- C2F6Se (P2_1/m, monoclinic), pressurized to 3 GPa: PET-OMat-S+D3(BJ) (machine-learned potential) V/N 12.8 Å3/atom
- Mo2AlN (P6_3/mmc, hexagonal), ε_biax = +1% in the (11-20) plane: r2SCAN lattice strain perpendicular to the (11-20) planes -1.075 %
- HgTiPt6 (P4/mmm, tetragonal): rMS-RPBEl mean density of states in a window of roughly ±0.2 eV centred on EF 0.741 states/eV per atom
- K6Fe2O5 (Cm, monoclinic), +0.8% uniaxial strain parallel to [001]: SevenNet-l3i5 (machine-learned potential) energy relative to the unstrained structure 0.119 meV per atom, σ (uniaxial, tension positive) 0.218 GPa
- Sn2VSe4Te2 (P3m1, trigonal): rev-vdW-DF2 V/N 25.5 Å3/atom
- GaAl4As4Sb (Imm2, orthorhombic), ε_biax = +1.5% in the (001) plane: HSE06 a 4.145 Å, b-axis length 4.145 Å, unit-cell edge length c 28.38 Å, ρ 4.080 g cm⁻³, nearest-neighbor distance averaged over all atoms 2.499 Å, minimum distance from As to its nearest neighbors 2.483 Å
- Zn3HgSe4 (Pmm2, orthorhombic), Pm site ordering: r2SCAN energy relative to the Pmm2 ordering 0.001 meV per atom
- TaTiMoPd (P4mm): r2SCAN formation energy from the elements -0.33 eV/atom
- disilver oxide (R-3m, rhombohedral): r2SCAN+rVV10 mean density of states in a window of roughly ±0.2 eV centred on EF 0.666 states/eV per atom
- carbon diselenide (P4_2/mnm, tetragonal), under a pressure of 0.5 GPa, starting symmetry P42/mnm: LDA relative enthalpy ΔH vs. the Cmce polymorph 33.92 meV per atom
- Nb2W4Mo3 (P-3m1, trigonal): PBEsol formation energy from the elements -0.05 eV/atom
- SrTlO6Br (P312, trigonal): PBEsol (remark: doubtful: two programs disagree under PBEsol) formation energy from the elements -0.76 eV/atom
- Ni4InSn2Sb (Pmm2, orthorhombic): N12 mean density of states in a window of roughly ±0.2 eV centred on EF 0.487 states/eV per atom
- CoPd (R-3m, rhombohedral), pressurized to 3 GPa: PBEsol+SOC mean density of states in a window of roughly ±0.2 eV centred on EF 1.062 states/eV per atom, max. atomic spin moment ms 1.867 μB, largest absolute orbital contribution to an atom's magnetic moment 0.099 μB; vs observed: CoPd (alloy, Fm-3m) at ambient pressure: ordered moment = 2 μB (for Co, neutron diffuse scattering)
- YTaN2O (Fmmm, orthorhombic), with the lattice vectors of LaTaN2O: r2SCAN calculated electronic band gap 1.32 eV; vs observed: unstrained YTaN2O (alloy, Pnma): band gap = 2.1 eV (diffuse reflectance)
- Zr4PtGa (I422, tetragonal): r2SCAN V/N 20.3 Å3/atom